Computed values

MgPb3O4 in I4mm, +2.25% biaxial strain in the (001) plane / DFT (LDA) / cell volume per atom 18.1 A^3/atom
W₃Re in Immm, No. 71 / PET-OMat-S (machine-learned potential) / cell volume per atom 15.9 A^3/atom
rhombohedral perovskite LaGaO₃, started as R-3c / DFT-PBE / cell volume per atom 12.2 A^3/atom [lab value: volume = 11.91 Å³/atom (diffraction)]
TaSbS₅ in Amm2, No. 38 / vdW-DF-cx / cell volume per atom 27.0 A^3/atom